Simulation summary

r2SCAN+rVV10 gives an I dopant on a Se site (site 1 of 3) in triclinic Sn₄S₅Se₃ [P1] (1 out of 6) a calculated widest gap near the Fermi level of 0.913 eV and a calculated gap between filled and empty levels of 0.000 eV. In the lab, undoped SnS1.25Se0.75 (alloy, P-3m1) shows an optical gap of 1.71 eV (300 K, piezoreflectance).
HSE06@PBE gives a Ru dopant on a P site in rhombohedral Li₂TaPO₆ [R3] (1 out of 4) (remark: doubtful) a calculated widest gap near the Fermi level of 2.395 eV, a net spin moment of the cell of 3 μB and a largest spin moment on one atom of 1.893 μB.